Calculated properties

Y₄Co₂Pt₂BC [I4/mmm, No. 139] was studied in GAM, where its volume equals 18 Å^3/atom. Within vdW-DF-cx, Sr₂ScWS₃O₃ [Cm, No. 8] (remark: doubtful: it includes the strain energy of another functional's geometry) is found to have a formation energy of -2.3 eV atom⁻¹. Within HSE, SrCa₂Al [P4/mmm, No. 123] is found to have a lowest q = 0 optical phonon frequency ν_opt (minus sign if imaginary) of 64.41 cm-1. cesium calcium chloride [P4/mbm, No. 127] was studied in DD-PBE0, where its theoretical energy gap equals 8.7 eV. Within r²SCAN, Pd5AgS [P4/mmm] is found to have an electrical resistivity at 300 K of 19 uOhm cm. Ni₄AuAl₃ [P4/mmm, No. 123] was studied in PET-OMat-S (machine-learned potential), where its lowest q = 0 optical phonon frequency ν_opt (minus sign if imaginary) equals 81.81 cm-1. Within GGA-PBEsol, CsKSe [F-43m] is found to have a me* of 0.33 m_0. Ca₂Ti₂SnSiO₁₀ [C2, No. 5] (+2.25% biaxial strain in the (010) plane, other dimensions held) was studied in GGA-PBEsol, where its total energy per atom referenced to zero strain equals 8.822 meV atom⁻¹ and its ⟨σ∥⟩ (tension positive) equals 4.846 GPa. cinnabar-type mercury telluride (+2% biaxial strain in the (11-20) plane, other dimensions held) was studied in HSE, where its theoretical Eg (direct) equals 1.675 eV, its total energy per atom referenced to zero strain equals 1.421 meV atom⁻¹ and its ⟨σ∥⟩ (tension positive) equals 0.366 GPa. In the lab, unstrained HgTe (zincblende, F-43m) shows a band gap of 0.0 eV (298 K, zero-gap, direct). Within r2SCAN+SOC, PtRhCuAl₃ [I4/mmm, No. 139] is found to have a DOS near EF (about ±0.4 eV) of 0.366 states/eV per atom. Within r2SCAN+SOC, WPt2Cu [P4/mmm] (-1.5% biaxial strain in the (100) plane) is found to have a volume of 14 Å^3/atom. Within rev-vdW-DF2, Ti₃C₂N [P3̄m1, No. 164] is found to have a DOS near EF (about ±0.2 eV) of 0.238 states/eV per atom. InSiS₃ [P3̄1m, No. 162] (-1% biaxial strain in the (0001) plane) was studied in PET-MAD-S 1.6+D3(BJ) (machine-learned potential), where its volume equals 21 Å^3/atom. MgScInZn [Pmmm, No. 47] was studied in HSE12s, where its lowest q = 0 optical phonon frequency ν_opt (minus sign if imaginary) equals 92.41 cm-1. Within GGA-PBEsol, AlSb [F-43m] (-3.6% biaxial strain in the (001) plane) (remark: without LO-TO splitting) is found to have a highest optical phonon frequency at Γ of 330 cm-1. In experiments on unstrained AlSb (F-43m), the highest zone-centre phonon is 319 cm⁻¹ (infrared reststrahlen reflectivity). Within LDA, Rb2NaTlI4 [P2/m] (remark: without LO-TO splitting) is found to have a highest optical phonon frequency at Γ of 121 cm-1. Within HSEsol, BaIn₂H₂ [P3̄m1, No. 164] is found to have a bulk modulus K of 40 GPa. Within r2SCAN+D3(BJ), K₂AcLaTe₄ [P2/m, No. 10] is found to have a static k value of 11. GaAlAsSb [R3m, No. 160] (+3% shear strain between [11-20] and [0001]) was studied in PET-OMat-S (machine-learned potential), where its lowest q = 0 optical phonon frequency ν_opt (minus sign if imaginary) equals 37.92 cm-1. Within SCAN, In₃AlAs₂Sb₂ [Pmm2, No. 25] (+3% uniaxial strain along [010]) is found to have a theoretical energy gap of 0.0 eV. SrGaSn₃ [I4mm, No. 107] was studied in HSE (remark: doubtful: it includes the strain energy of another functional's geometry), where its formation energy equals -0.2 eV atom⁻¹. Within r²SCAN, Hg₄SSe₂Te [P3m1, No. 156] is found to have a formation energy of -0.2 eV atom⁻¹. Within PBEsol on HSE06 bands+SOC, CaZrN₂ [R3̄m, No. 166] (remark: doubtful) is found to have a direction-averaged μe at 300 K of 312.4 cm²/(V s), an ab-plane electron mobility μe at T = 300 K of 319.7 cm²/(V s), a 300 K electron mobility along the crystallographic c-axis of 297.8 cm²/(V s), a μn (∥ strain plane, avg., 300 K) of 319.7 cm²/(V s), a 300 K electron mobility, perpendicular to the plane of strain of 297.8 cm²/(V s) and a hole mobility μh at 300 K (averaged over directions) of 160.8 cm²/(V s). BaCu₂TiS₃Se [P1, No. 1] was studied in GGA-PBEsol (remark: doubtful), where its me* equals 1.14 m_0. Within r²SCAN, ZnAgSb [P4/nmm, No. 129] is found to have a volumetric mass density of 7.955 g/cm³, a nearest-neighbor distance averaged over all atoms of 2.736 Å, a lattice parameter a of 4.379 Å, a c-axis lattice parameter of 6.422 Å and a mean distance between the zinc site and the 9 closest atoms of 2.931 Å. Within PET-OMat-S (machine-learned potential), HfTiCu₄In₂ [P4/mmm, No. 123] is found to have a formation energy of -0.1 eV atom⁻¹. Within HSE, tantala [Pbam, No. 55] is found to have a formation energy of -2.9 eV atom⁻¹. As measured, Ta2O5 (β) has a formation enthalpy of -489 kcal/mol (powder, 298.15 K, combustion bomb calorimetry). Y₂TaNbO₈ [C2, No. 5] was studied in LDA, where its formation energy equals -3.6 eV atom⁻¹. Within r2SCAN+rVV10+SOC, BaPbBr₄ [P1̄, No. 2] is found to have a theoretical energy gap of 2.8 eV. Sr₂ScSbO₆ [I4/m, No. 87] was studied in MACE-MPA-0 (machine-learned potential), where its volume equals 13 Å^3/atom. Hf₄Mo [I4/m, No. 87] was studied in GGA-PBEsol, where its bulk modulus K equals 118 GPa. Within HSE, Sr₂Ga₂Al₂TeS₇ [Cm, No. 8] (+1.2% uniaxial strain along [100]) is found to have a theoretical energy gap of 3.8 eV.